Computed values

TiNbMo2 [P2/m] was studied in PET-OMAD-S (machine-learned potential), where its bulk modulus B equals 185 GPa. Within GGA-PBEsol, tetragonal VMoN₂ [P4/mmm, #123] (at p = 3 GPa) is found to have a relative volume variation of -0.880 %. cubic LiAgO [F4̄3m, #216] was studied in GGA-PBEsol (remark: doubtful: it includes the strain energy of another functional's geometry), where its E_form equals -0.67 eV/atom. Within PBEsol+D3(BJ), rock-salt caesium bromide [Fm3̄m, #225] (remark: without LO-TO splitting) is found to have a highest-frequency Γ mode without LO–TO splitting of 89 cm^-1. Experiment gives CsBr (Pm-3m) a highest zone-centre phonon of 76.39 cm⁻¹ (measured phonon dispersion).